Calculated properties

SrP2 [P21/c] | GW (G0W0@r2SCAN) | computed minimum direct band gap 2.00 eV | VBM quasiparticle weight Z 0.75 | spectral weight of the quasiparticle peak at the CBM 0.78 | computed band-gap energy (incl. SOC) 1.73 eV | computed direct gap Eg,dir with spin-orbit coupling included 2.00 eV; vs experiment: smallest direct gap 1.5 eV (UV-vis spectroscopy), band gap 1.3 eV (UV-vis spectroscopy)
YIrF6 [R-3] | HSE | computed minimum direct band gap 4.56 eV | computed band-gap energy (incl. SOC) 4.14 eV | computed direct gap Eg,dir with spin-orbit coupling included 4.27 eV